Computed values

When GeSi (#11) (-1% (001) biaxial strain) is calculated with Tersoff (force field) (remark: without LO-TO splitting), the highest zone-center phonon frequency is 524 cm-1. In experiments on Si0.5Ge0.5 (diamond-type random alloy, Fd-3m), the highest zone-centre phonon is 490 cm⁻¹ (film, 300 K, Raman scattering).
We ran MACE-MPA-0 (machine-learned potential) on CaO6Sc2Zr (#155) (remark: without LO-TO splitting) and found that its highest zone-center phonon frequency is 690 cm-1.
When zinc-blende BN (-1% (001) biaxial strain) is calculated with PBE (remark: without LO-TO splitting), the highest zone-center phonon frequency is 1051 cm-1. Experimentally, unstrained BN (F-43m) has a highest zone-centre phonon of 1054 cm⁻¹.
We ran PET-OMat-S (machine-learned potential) on TaWMo2P4 (Pmm2) (remark: without LO-TO splitting) and found that its highest zone-center phonon frequency is 431 cm-1.
We ran rigid-ion Morse (force field) on tetragonal O3SrTi ((001) in-plane biaxial strain of -3%, no out-of-plane cell relaxation) (remark: doubtful; without LO-TO splitting) and found that its highest zone-center phonon frequency is 776 cm-1. Experiment gives unstrained O3SrTi (cubic perovskite, Pm-3m) a highest zone-centre phonon of 546 cm⁻¹ (earlier experimental reports).
We ran MACE-MPA-0 (machine-learned potential) on C3MoNb2Ta (#160) (remark: without LO-TO splitting) and found that its highest zone-center phonon frequency is 594 cm-1.
We ran PBEsol on SnSi3C4 (Amm2) (+1.6% uniaxial strain along [100], other dimensions held) (remark: without LO-TO splitting) and found that its highest zone-center phonon frequency is 826 cm-1.
We ran PBEsol on B2 AlPd (#221) (remark: without LO-TO splitting) and found that its highest zone-center phonon frequency is 239 cm-1.